GGA-PBEsol predicts that rhombohedral Pt1 Sr1 Zn2 in R3m, #160 has a density of electronic states g(E) within roughly 0.2 eV on either side of the Fermi level of 0.481 states/eV per atom, a mean carrier speed at the Fermi energy of 6.092 10⁵ m/s, an arithmetic mean of the Voigt and Reuss shear moduli of 24.58 GPa, a Hill Young's modulus E$_{H}$ of 65.22 GPa, a C11 of 140.9 GPa and a C12 of 77.69 GPa. mBEEF gives orthorhombic La1 Mn1 Si3 in Fmm2, #42 a density of electronic states g(E) within roughly 0.4 eV on either side of the Fermi level of 0.677 states/eV per atom. HSE06+D3(BJ) predicts that Re2S3Se in Pm has a formation energy of -0.49 eV atom⁻¹. r2SCAN+D3(BJ) predicts that trigonal As2 F2 O6 Zr1 in P$\bar{3}$m1, #164 has a conduction-band effective mass of 0.66 m_0. SevenNet-l3i5 (machine-learned potential) predicts that cubic C1 Hf4 O3 in Pm$\bar{3}$m, #221 has a longitudinal sound velocity v$_{l}$ (polycrystalline) of 5.520 km s⁻¹, a polycrystalline shear wave velocity of 2.215 km s⁻¹ and a Debye temperature Θ$_{D}$ from the average sound velocity of 325.6 K. GGA-PBEsol predicts that tetragonal Al1 Na1 O4 Si1 in I$\bar{4}$, #82 has a minimum optical phonon frequency ω$_{min}$ at the Γ point (imaginary modes negative) of 133.4 cm^-1, an orientationally averaged electronic relative permittivity ε$_{r}$,∞ of 2.414, an average lattice thermal conductivity at 300 K of 5.774 W m⁻¹ K⁻¹, an in-plane (⊥ c) lattice thermal conductivity at 300 K of 6.279 W m⁻¹ K⁻¹, a κ$_{L}$ along the c axis at 300 K of 4.765 W m⁻¹ K⁻¹ and an average κ$_{L}$ at 300 K (isotopically pure) of 5.778 W m⁻¹ K⁻¹. Experimentally, Al1 Na1 O4 Si1 (nepheline, P63) has a thermal conductivity of 1.75 W/(m K) (295 K). vdW-DF3-opt2 gives lonsdaleite Ge (remark: without LO-TO splitting) a maximum zone-center phonon frequency (no LO-TO splitting) of 287 cm^-1. Measurements on Ge (P63/mmc) find a highest zone-centre phonon of 299 cm⁻¹ (4-layer polytype, powder, Raman). v2-sregTM predicts that TiVI6 in P-31m (on the lattice of ZrVI6) has a largest local spin magnetic moment μ$_{spin}$ of 2.269 Bohr magnetons. LMBJ predicts that trigonal Ag1 Pd2 S3 in P$\bar{3}$m1, #164 has a harmonic mean of the directional hole effective masses of 0.767 m_0. DFT-LDA predicts that HfTiMoZn in P4mm has a formation energy of -0.21 eV atom⁻¹. MACE-MPA-0 (machine-learned potential) predicts that tetragonal Ce4 Ge3 Mn4 Si1 in I4mm, #107 (10 GPa) (remark: without LO-TO splitting) has a maximum zone-center phonon frequency (no LO-TO splitting) of 363 cm^-1. rVV10 predicts that trigonal S3 Se3 Sn2 Ti1 in P3m1, #156 has a K$_{0}$ of 36 GPa.